Computed values

When orthorhombic AgIn2Au in Cmmm is calculated with DFT (PBEsol), the mean density of states in a window of roughly ±0.2 eV centred on EF is 0.286 states/eV per atom and the mean magnitude of the group velocity on the Fermi surface is 10.42 10⁵ m/s.
We ran DFT (r2SCAN) on β-lead(IV) oxide and found that its mean atomic volume is 14.2 Å^3/atom. In experiments on it, the volume is 13.87 Å³/atom (diffraction).
When a two-dimensional structure of Sb2SeTe2 (uniaxially strained by +1% along a shortest lattice vector, transverse dimensions unchanged) is calculated with PBE+D3(BJ)+SOC (remark: doubtful), the ionization potential (IP) is 5.38 eV.
When orthorhombic HfTa2TiO8 in Cmmm is calculated with DFT (PBE), the mean atomic volume is 11.9 Å^3/atom.
When tetragonal Al2PAs in P-4m2 is calculated with HSE06@PBE, the theoretical energy band gap is 1.91 eV.
We ran r2SCANh on I-gold monobromide and found that its theoretical energy band gap is 2.69 eV.
We ran DFT (r2SCAN) on NiAs-type chromium monotelluride (-1% equibiaxial strain in (0001)) and found that its magnetic moment per atom is 1.93 μ_B/atom. Measurements on unstrained CrTe (P63/mmc) find a saturation moment per atom of 1.25 μB (0 K).
When orthorhombic HfSnO4 in P21212 is calculated with DFT (r2SCAN), the theoretical energy band gap is 3.81 eV.
When trigonal GaAlNAs in P3m1 is calculated with PET-OMat-S (machine-learned potential), the mean atomic volume is 17.0 Å^3/atom.
We ran DFT (PBEsol) on orthorhombic MnFe2Co in Cmmm (+3% equibiaxial strain in (100)) and found that its mean atomic volume is 11.1 Å^3/atom.
When tetragonal BaCaSn2O6 in P4/mmm is calculated with MACE-MPA-0 (machine-learned potential), the shear modulus (VRH average) is 80.14 GPa, the Young's modulus (Voigt–Reuss–Hill average) is 202.3 GPa, the elastic constant C11 is 262.8 GPa, the elastic constant C12 is 87.46 GPa, the elastic constant C13 is 77.55 GPa and the elastic constant C33 is 266.6 GPa.
When tetragonal AlAsS2Se2 in P-4 (under uniaxial strain of -1% in the [110] direction) is calculated with PBE+D3(BJ) (remark: doubtful: the differences between the cells may be largely numerical noise or rounding), the directionally averaged hole effective mass (harmonic mean) is 0.659 m0.